Simulation summary

Zr3SiC (space group Pm-3m) by HSE06 (remark: without LO-TO splitting) => maximum zone-center phonon frequency (no LO-TO splitting) 595 cm⁻¹
Ni2CuIn (space group P4/mmm) by HSE12s (remark: without LO-TO splitting) => maximum zone-center phonon frequency (no LO-TO splitting) 235 cm⁻¹
LiZnAs (space group P63/mmc) by PBEsol (remark: without LO-TO splitting) => maximum zone-center phonon frequency (no LO-TO splitting) 311 cm⁻¹
KGaPo2 (space group I4/mcm) by HSE06 (remark: without LO-TO splitting) => maximum zone-center phonon frequency (no LO-TO splitting) 203 cm⁻¹
Ni6TaSb (space group Cmmm), constrained to the Ni6BiSb lattice by HSE06 (remark: doubtful: it relaxed to a cell whose proportions differ from the given one's by over 8%; without LO-TO splitting) => maximum zone-center phonon frequency (no LO-TO splitting) 237 cm⁻¹
Li2CoSnS4 (space group I-42m) by r2SCAN (remark: without LO-TO splitting) => maximum zone-center phonon frequency (no LO-TO splitting) 385 cm⁻¹
Ba3Zn2P4 (space group C2/m) by r2SCAN (remark: without LO-TO splitting) => maximum zone-center phonon frequency (no LO-TO splitting) 413 cm⁻¹
SrCa3Zn2 (space group P4mm) by PET-MAD-S 1.6 (machine-learned potential) (remark: without LO-TO splitting) => maximum zone-center phonon frequency (no LO-TO splitting) 167 cm⁻¹
Ca2N2F (space group C2/c), +1% isotropic strain within the (001) plane by PET-OMat-S (machine-learned potential) (remark: without LO-TO splitting) => maximum zone-center phonon frequency (no LO-TO splitting) 1205 cm⁻¹
cubic antiperovskite Ca3GeO, under 8 GPa pressure by MACE-MPA-0 (machine-learned potential) (remark: without LO-TO splitting) => maximum zone-center phonon frequency (no LO-TO splitting) 406 cm⁻¹
cubic PbTiO3 by r2SCAN (remark: without LO-TO splitting) => maximum zone-center phonon frequency (no LO-TO splitting) 485 cm⁻¹; vs experiment: PbTiO3 (tetragonal perovskite, P4mm): highest zone-centre phonon = 626.8 cm⁻¹ (ceramic, 300 K, unpolarised Raman)
La2Cr2O3Se2 (space group I4/mmm) by PET-OMat-S (machine-learned potential) (remark: not the ground state; without LO-TO splitting) => maximum zone-center phonon frequency (no LO-TO splitting) 471 cm⁻¹
InPt2Te3 (space group P-3m1) by PET-MAD-S 1.6 (machine-learned potential) (remark: without LO-TO splitting) => maximum zone-center phonon frequency (no LO-TO splitting) 141 cm⁻¹
CaB2S4 (space group Cccm) by PBEsol (remark: without LO-TO splitting) => maximum zone-center phonon frequency (no LO-TO splitting) 801 cm⁻¹
PbB2SnO6 (space group R-3) by r2SCAN (remark: without LO-TO splitting) => maximum zone-center phonon frequency (no LO-TO splitting) 1233 cm⁻¹
TiS2 (space group C2/m) by PBEsol (remark: without LO-TO splitting) => maximum zone-center phonon frequency (no LO-TO splitting) 412 cm⁻¹
Ru2AlSi (space group Fm-3m), [110] axis strained uniaxially by +1% by PET-OMat-S (machine-learned potential) (remark: without LO-TO splitting) => maximum zone-center phonon frequency (no LO-TO splitting) 345 cm⁻¹
KAlSbH (space group R3m) by vdW-DF3-opt1 (remark: without LO-TO splitting) => maximum zone-center phonon frequency (no LO-TO splitting) 1562 cm⁻¹
Hf2SnN (space group R-3m), constrained to the Ti2SnN lattice by HSE06 (remark: without LO-TO splitting) => maximum zone-center phonon frequency (no LO-TO splitting) 649 cm⁻¹
In3Al3NP5 (space group P3m1), [1-100] axis strained uniaxially by +1% by CHGNet 0.3.0 (machine-learned potential) (remark: without LO-TO splitting) => maximum zone-center phonon frequency (no LO-TO splitting) 342 cm⁻¹
C2HgN2S2 (space group C2/m) by PET-OMAD-S+D3(BJ) (machine-learned potential) (remark: without LO-TO splitting) => maximum zone-center phonon frequency (no LO-TO splitting) 2094 cm⁻¹; vs experiment: highest zone-centre phonon = 2112 cm⁻¹ (Raman spectroscopy)
Rb2LiYI6 (space group Fm-3m) by SevenNet-0 (machine-learned potential) (remark: without LO-TO splitting) => maximum zone-center phonon frequency (no LO-TO splitting) 154 cm⁻¹
ordered HgS0.8Se0.2 (space group I4/mmm) by PET-OMAD-S (machine-learned potential) (remark: without LO-TO splitting) => maximum zone-center phonon frequency (no LO-TO splitting) 252 cm⁻¹
Al6NP2As3 (space group P3m1) by GFN1-xTB (tight binding) (remark: without LO-TO splitting) => maximum zone-center phonon frequency (no LO-TO splitting) 566 cm⁻¹
ordered GeS0.4Se0.6 (space group R-3m) by r2SCAN (remark: without LO-TO splitting) => maximum zone-center phonon frequency (no LO-TO splitting) 244 cm⁻¹
white tin (Sn), uniaxial strain ∥ [100]: -3.6%, transverse dimensions constant by HSE12s (remark: without LO-TO splitting) => maximum zone-center phonon frequency (no LO-TO splitting) 143 cm⁻¹; vs experiment: unstrained Sn (beta-Sn, body-centred tetragonal, I41/amd): highest zone-centre phonon = 125.1 cm⁻¹ (300 K, Raman scattering)
MgCu2GeTe4 (space group I-42m), under 4 GPa pressure by PET-OMat-S (machine-learned potential) (remark: without LO-TO splitting) => maximum zone-center phonon frequency (no LO-TO splitting) 283 cm⁻¹
CaAuAs (space group P-6m2), [1-100] axis strained uniaxially by +3% by r2SCAN (remark: without LO-TO splitting) => maximum zone-center phonon frequency (no LO-TO splitting) 182 cm⁻¹
Ni2CuAl (space group P4/mmm) by PBEsol (remark: without LO-TO splitting) => maximum zone-center phonon frequency (no LO-TO splitting) 331 cm⁻¹
Cu3N (space group Pm-3m) by PBEsol+U (remark: without LO-TO splitting) => maximum zone-center phonon frequency (no LO-TO splitting) 678 cm⁻¹; vs experiment: Cu3N (cubic anti-ReO3, Pm-3m): highest zone-centre phonon = 629.1 cm⁻¹ (film, FTIR reflectivity and transmissivity)
MgPd2Al (space group Fm-3m) by r2SCAN (remark: without LO-TO splitting) => maximum zone-center phonon frequency (no LO-TO splitting) 306 cm⁻¹
GaIn4P2As3 (space group Imm2), +3% biaxial strain in the (001) plane by SevenNet-l3i5+D3(BJ) (machine-learned potential) (remark: without LO-TO splitting) => maximum zone-center phonon frequency (no LO-TO splitting) 325 cm⁻¹